Simulation summary

Compound; Space group; Case; experiment; Method; Remark; Highest zone-center phonon frequency [cm-1]
rock-salt hafnium nitride; -; uniaxial [001] strain of +3%; -; GGA-PBEsol; without LO-TO splitting; 513
Al₃As₂Sb; I-4m2, No. 119; -; -; PET-OMAD-S (machine-learned potential); without LO-TO splitting; 359
fluorite-type LuH2; Fm-3m; +2.25% biaxial strain in the (001) plane, other dimensions held; unstrained LuH2 (Fm-3m): highest zone-centre phonon 1200 cm⁻¹ (powder, Raman spectroscopy); r²SCAN; without LO-TO splitting; 1177
LiIrGa2; Fm-3m; at 3 GPa; -; PET-OMAD-S (machine-learned potential); without LO-TO splitting; 382